compound & symmetry & case & method & remark & result & lab value \\
\hline
ScInN2 & P-3m1 & - & PET-OMat-S+D3(BJ) (machine-learned potential) & - & mean atomic volume 12.0 Å3/atom & - \\
orthorhombic PbAl2 & Immm & - & MS2 & doubtful: it includes the strain energy of another functional's geometry & ΔE_f 0.22 eV/atom & - \\
tetragonal Sn5C3Ge2 & I-4m2 & pressure: 3 GPa & PBE & - & density of electronic states g(E) within roughly 0.2 eV on either side of the Fermi level 0.149 states/eV per atom & - \\
tetragonal TaZr2N3 & I4/mmm & - & PET-OMat-S (machine-learned potential) & - & VRH shear modulus G 108.8 GPa; Young's modulus E in the Hill approximation 286.9 GPa; elastic modulus C11 414.8 GPa; elastic modulus C12 267.7 GPa; elastic modulus C13 131.6 GPa; elastic modulus C33 483.4 GPa & - \\
NaLi3H8N4 & C2 & at 1.5 GPa & r2SCAN & without LO-TO splitting & highest-frequency Γ mode without LO–TO splitting 3506 cm⁻¹ & - \\
MgZnO2 & C2/m & -3.6% uniaxial strain along [100] & HSE06@PBE & - & calculated band gap 4.13 eV & Mg0.5Zn0.5O (alloy): band gap = 4.5 eV (film, metastable solid solution) \\
tetragonal HfZr3O8 & P4/mmm & - & PBEsol & - & lattice parameter along the a axis 3.574 Å; unit-cell parameter c 10.11 Å; calculated density 7.457 g/cc; mean nearest-neighbor separation 2.187 Å; shortest O nearest-neighbour distance 2.180 Å; longest O–X distance (X = first-shell neighbor) 2.193 Å & - \\
monoclinic Cr2AlBi & P21 & +2% equibiaxial strain in (001) & LDA & - & magnetic moment per atom 0.47 μB/atom & - \\
α-cristobalite GeO2 & P41212 & - & PBEsol & - & mean atomic volume 14.7 Å3/atom & GeO2 (P42/mnm): volume = 9.23 Å³/atom (diffraction) \\
monoclinic LiYO2 & - & -1.2% equibiaxial strain in (001) & HSE06@PBE & - & calculated lowest direct band-gap energy E_dir 5.791 eV & - \\
cubic perovskite LaScO3 & - & - & WC & doubtful: it includes the strain energy of another functional's geometry & total energy with respect to the I4/mcm structure 130.8 meV/atom & - \\
tetragonal Pb3SnO4 & I4mm & - & rev-vdW-DF2 & - & ΔE_f -1.31 eV/atom & - \\
ZrSnSe2Te2 & - & ultrathin sheet & WC & doubtful & density of electronic states g(E) within roughly 0.2 eV on either side of the Fermi level 0.252 states/eV per atom & - \\
orthorhombic TiNiSi & Pnma & -1.5% equibiaxial strain in (001) & PBEsol & - & longest Si–X distance (X = first-shell neighbor) 2.585 Å; out-of-plane strain ε_⊥ for the (001) orientation 1.074 % & - \\
rhombohedral SrPbF4 & R-3m & - & PBE & - & effective mass of electrons 0.61 m_e & - \\
tetragonal MgZr2P3Cl & P4/mmm & - & MACE-MPA-0 (machine-learned potential) & - & softest optical mode frequency at q = 0 (negative if unstable) 57.20 cm⁻¹ & - \\
tetragonal BaSrTi2O6 & P4mm & +1.6% equibiaxial strain in (001) & PET-MAD-S 1.6+D3(BJ) (machine-learned potential) & - & total energy per atom referenced to zero strain 6.274 meV/atom; mean biaxial stress (tension positive) 5.018 GPa & - \\
InP & - & uniaxial strain ∥ [001]: +2.4%, transverse dimensions constant & PBE+D3(BJ) & - & softest optical mode frequency at q = 0 (negative if unstable) 285.6 cm⁻¹ & - \\
rutile VO2 & P42/mnm & - & PBE & - & calculated density 4.619 g/cc; mean nearest-neighbor separation 1.922 Å; lattice parameter along the a axis 4.584 Å; unit-cell parameter c 2.838 Å; mean bond length between the V site and its 6 nearest neighbours 1.930 Å & density = 4.65 g/cm³ (tetragonal, theoretical density), a = 4.53, c = 2.869 Å (VO2 (R), rutile, polycrystal) \\
cubic Mg4SnSiO8 & F-43m & - & SevenNet-0+D3(BJ) (machine-learned potential) & - & ΔE_f -2.61 eV/atom & - \\
tetragonal ScCo4Al8 & I4/mmm & -1.6% equibiaxial strain in (110) & PET-OMat-S (machine-learned potential) & - & mean atomic volume 13.6 Å3/atom & - \\
tetragonal Sc4InN5 & I4/mmm & +1.5% equibiaxial strain in (001) & PBE & - & out-of-plane strain ε_⊥ for the (001) orientation -0.995 % & - \\
Sn2SSe & - & ultrathin sheet, ε = +2.4% along the shortest lattice translation, zero transverse strain & SCAN & - & CBM depth below vacuum 3.37 eV & - \\
Li2Mg & Fd-3m & - & MACE-MPA-0 (machine-learned potential) & - & longitudinal wave velocity of the polycrystalline aggregate 5.771 km s⁻¹; transverse elastic wave velocity in the polycrystal 3.168 km s⁻¹; Debye temperature from elastic wave velocities 388.1 K & - \\
tetragonal NaSr2Ta3O10 & P4/mmm & - & SevenNet-l3i5+D3(BJ) (machine-learned potential) & - & ΔE_f -2.90 eV/atom & - \\
rhombohedral HgZnSSe & R3m & - & r2SCAN+D3(BJ)-ATM & doubtful: the gap is so narrow that the bands may be inverted & effective mass of electrons 0.06 m_e & - \\
orthorhombic Ag4Cu3Al & Pmm2 & - & r2SCAN+D3(BJ) & - & density of electronic states g(E) within roughly 0.2 eV on either side of the Fermi level 0.271 states/eV per atom & - \\
B1 HfN & - & - & PBE & - & elastic modulus C44 113.8 GPa; ν_H 0.260; longitudinal wave velocity of the polycrystalline aggregate 5.881 km s⁻¹; transverse elastic wave velocity in the polycrystal 3.347 km s⁻¹; Debye temperature from elastic wave velocities 490.6 K & C44 = 150 GPa (295 K, neutron scattering), Poisson's ratio = 0.28 (sound velocity), Debye temperature = 421 K (calorimetric) \\
monoclinic SnMgSiGeN4 & Cm & +1% equibiaxial strain in (001) & PBEsol & - & calculated band gap 0.97 eV & - \\
Nb3SnSe2S6 & - & ultrathin sheet & WC & - & work function 5.34 eV & - \\
monoclinic NbTi3O8 & P2/m & +1% equibiaxial strain in (010) & r2SCAN & - & longest O–X distance (X = first-shell neighbor) 2.032 Å; out-of-plane strain ε_⊥ for the (010) orientation -0.679 % & - \\
rock salt HfC & Fm-3m & +1% axial strain in the [001] direction & PBE & - & density of electronic states g(E) within roughly 0.2 eV on either side of the Fermi level 0.142 states/eV per atom; total energy per atom referenced to zero strain 1.776 meV/atom; axial stress under uniaxial loading (tensile positive) 4.528 GPa & - \\